crystal; space group; system; theory; remark; result; experiment
AgZn2InSe4; Pm; -1.2% biaxial strain parallel to (001); PET-MAD-S 1.6 (machine-learned potential); -; volume 25.0 Å³ per atom; -
Sc4InN5; C2/m; -; r2SCAN+rVV10; -; formation enthalpy -1.80 eV/atom; -
PtNi3Ge4; Pm; (001) biaxial strain, ε∥ = +4.5%, ε⊥ = 0; vdW-DF-cx; -; density of states at the Fermi level 0.369 states/eV per atom; -
Zn2NI; P3m1; -; PBE+D3(BJ); -; "elastic stiffness coefficient c33 65.07 GPa; elastic stiffness coefficient c44 1.36 GPa; isotropic Poisson ratio (VRH) 0.360"; -
Rb2CaH2Cl2; P4/mmm; -; PBE+D3(BJ); without LO-TO splitting; highest phonon wavenumber at q = 0 (without LO–TO splitting) 1038 cm-1; -
BaTi2SnO6; Fm-3m; -; RPBE; doubtful: it includes the strain energy of another functional's geometry; formation enthalpy -2.39 eV/atom; -
LuNi2Si2; I4/mmm; -3% biaxial strain in the (001) plane, other dimensions held; DFT (r2SCAN); -; "average distance from each atom to its closest neighbor 2.371 Å; shortest Si nearest-neighbour distance 2.237 Å; longest Si bond length in the first coordination shell 2.316 Å"; -
W2Mo; P-3m1; +0.75% biaxial strain parallel to (0001); EAM (force field); without LO-TO splitting; highest phonon wavenumber at q = 0 (without LO–TO splitting) 238 cm-1; -
α-germanium(II) telluride; -; -; PET-OMAD-S (machine-learned potential); without LO-TO splitting; highest phonon wavenumber at q = 0 (without LO–TO splitting) 109 cm-1; highest zone-centre phonon = 123 cm⁻¹ (rhombohedral, A1 mode, Raman)
SiGe; Pmm2; (001) biaxial strain, ε∥ = +3%, ε⊥ = 0; DFT (LDA); without LO-TO splitting; highest phonon wavenumber at q = 0 (without LO–TO splitting) 444 cm-1; Si0.5Ge0.5 (diamond-type random alloy, Fd-3m): highest zone-centre phonon = 490 cm⁻¹ (film, 300 K, Raman scattering)
stannic sulfide; Fd-3m; -; SevenNet-0 (machine-learned potential); -; formation enthalpy -0.38 eV/atom; SnS2 (P-3m1): formation enthalpy = -153.6 kJ/mol, or -0.5307 eV/atom (298 K)
Rb2InScF6; Fm-3m; -; DFT (PBEsol); -; effective mass of electrons 1.22 mₑ; -
yttrium monoaluminate; R-3c; -; DFT (r2SCAN); -; lowest zone-center optical phonon frequency (negative if imaginary) 32.87 cm-1; -
praseodymium orthochromite; Pnma; -; PBE+U; -; volume 12.1 Å³ per atom; PrCrO3 (Pm-3m): volume = 11.77 Å³/atom (diffraction)
Sn4C3Ge; P3m1; -; rev-vdW-DF2; -; volume 19.0 Å³ per atom; -
SnSi3O8; C2/m; -3% biaxial strain parallel to (010); DFT (PBE); -; "harmonic average of the effective mass of holes over crystal directions 1.304 mₑ; elastic strain energy 23.65 meV per atom; average in-plane normal stress (+ tensile, − compressive) -14.39 GPa"; -
alpha-LiH2N; -; -3% biaxial strain parallel to (110); PET-MAD-S 1.6 (machine-learned potential); -; "elastic strain energy 3.092 meV per atom; average in-plane normal stress (+ tensile, − compressive) -2.208 GPa"; -
BaCaNb2O6; Pmm2; -; MACE-MPA-0 (machine-learned potential); -; formation enthalpy -2.86 eV/atom; -
Ho6Co2In; Immm; -; DFT (PBE); -; formation enthalpy -0.28 eV/atom; -
Ni2GaAs; Pmc2_1; -1% biaxial strain parallel to (001); DFT (PBEsol); -; "lattice parameter along the a axis 3.485 Å; lattice parameter b 5.623 Å; c-axis lattice parameter 5.353 Å; calculated density 8.295 g/cc; average distance from each atom to its closest neighbor 2.330 Å; shortest Ga nearest-neighbour distance 2.362 Å"; -
HfNb2TiO8; Cmm2; +3% biaxial strain parallel to (010); DFT (PBEsol); -; "longest Nb bond length in the first coordination shell 2.099 Å; relative change in the (010) interplanar spacing -1.179 %"; -
Ho4Ni3Ge12; Pmm2; -; DFT (PBE); -; formation enthalpy -0.54 eV/atom; -
Zr2N2O; Cc; on the lattice of Ti2N2O; DFT (PBE); doubtful; harmonic average of the effective mass of holes over crystal directions 1.019 mₑ; -
Zr2SiGeO8; Pmmm; (010) biaxial strain, ε∥ = -1.5%, ε⊥ = 0; rigid-ion Morse (force field); -; "elastic strain energy 11.74 meV per atom; average in-plane normal stress (+ tensile, − compressive) -11.90 GPa"; -